HfWN2 in P-6, (10-10) in-plane biaxial strain of +0.8%
functional: HSE06
theoretical E_g: 0.00 eV

AgC2N3 in Pnma, -1.2% biaxial strain in the (100) plane
functional: r2SCAN+rVV10
theoretical E_g: 3.79 eV

AlSc7N8 in R-3m
functional: PBEsol
theoretical E_g: 0.00 eV

Sr3Al3Si2SbO14 in P321
functional: r2SCAN
theoretical E_g: 4.86 eV

NaCl-type CdS, -4.5% biaxial (110) strain at constant perpendicular cell length
functional: HSE06
theoretical E_g: 1.00 eV
measured: unstrained CdS (P63mc): band gap 2.5 eV

Ti2Pd4Ni2B in I4/mmm
functional: r2SCAN
theoretical E_g: 0.00 eV

Ga4TaNb3O16 in C2
functional: DD-r2SCANH
theoretical E_g: 5.37 eV

YSiO in R-3m
functional: vdW-DF2
theoretical E_g: 0.77 eV

Li2TeCl6 in P-31m, P-31m chemical order, 67% hetero-pairs
functional: r2SCAN+D3(BJ)
theoretical E_g: 2.93 eV

Ag2CdGeTe3S in Cm, Cm chemical order, 67% hetero-pairs
functional: TPSSh
theoretical E_g: 0.56 eV

BaSnO3 in R-3, under an applied pressure of 15 GPa
functional: DD-RSH-CAM
theoretical E_g: 6.13 eV
measured: BaSnO3 (perovskite, Pm-3m) at ambient pressure: band gap 3.1 eV

ZrTa2SnSe8 in P2/m, uniaxial [010] strain of -1%
functional: rev-vdW-DF2
theoretical E_g: 0.00 eV

PdGeSe4 in P2/m
functional: HSE06+D3(BJ)
remark: doubtful
theoretical E_g: 0.29 eV

Sr2CaGa2P4 in P1
functional: r2SCAN0
theoretical E_g: 2.58 eV

ZrTeS2 in Pm, (001) in-plane biaxial strain of +2%
functional: LDA
remark: doubtful: the gap is so narrow that the bands may be crossed or inverted
theoretical E_g: 0.06 eV

Hf3GaN2 in Immm
functional: WC
theoretical E_g: 0.00 eV